First-principles data

compound	space group	system	functional	remark	result	experimental value
Bi2BrICl4	-	sheet, +0.5% biaxial strain in its plane	PBE	doubtful	electron affinity 4.2 eV	-
Al₃Sb₂Bi	No. 119	-	PBE	-	mean electron mass 0.04 electron masses	-
ordered Ga₀.₂₅Al₀.₇₅N	No. 156	uniaxially strained by +0.8% along [0001]	LDA	-	lattice constant a 3.105 Å; lattice constant c 10.09 Å; density 4.074 g/cm³; mean distance to the nearest neighbour 1.892 Å; shortest distance from Al to its first shell of neighbours 1.887 Å; longest distance from Al to its first shell of neighbours 1.896 Å	-
MgZn3O4	Cm	+4.5% biaxial strain in the (001) plane	PBE0@PBE	-	calculated smallest direct gap 3.380 eV	Mg0.25Zn0.75O (alloy, wurtzite, P63mc): band gap 3.8 eV (film, 300 K, optical absorption)
TiTaNb₂Ru₄	No. 38	at 4 gigapascals	MS2	-	density of states within about 0.2 eV of the Fermi level 0.912 states/eV per atom	-
cubic CsPbBr3	Pm-3m	-	PET-OMAD-S (machine-learned potential)	-	longitudinal speed of sound in a polycrystal 2.510 km/s; transverse speed of sound in a polycrystal 1.247 km/s; elastic Debye temperature 121.3 K	-
NbW₂ReSe₈	No. 25	-	rev-vdW-DF2	-	density 8.510 g/cm³; mean distance to the nearest neighbour 2.540 Å; lattice constant a 3.314 Å; lattice constant b 13.12 Å; lattice constant c 5.738 Å; mean distance from the Se site to its 3 nearest neighbours 2.550 Å	-
ordered Zr₀.₅Ti₀.₅S₂	No. 164	+1.2% isotropic strain within the (0001) plane	MACE-MPA-0+D3(BJ) (machine-learned potential)	without LO-TO splitting	top optical phonon 335 cm⁻¹	-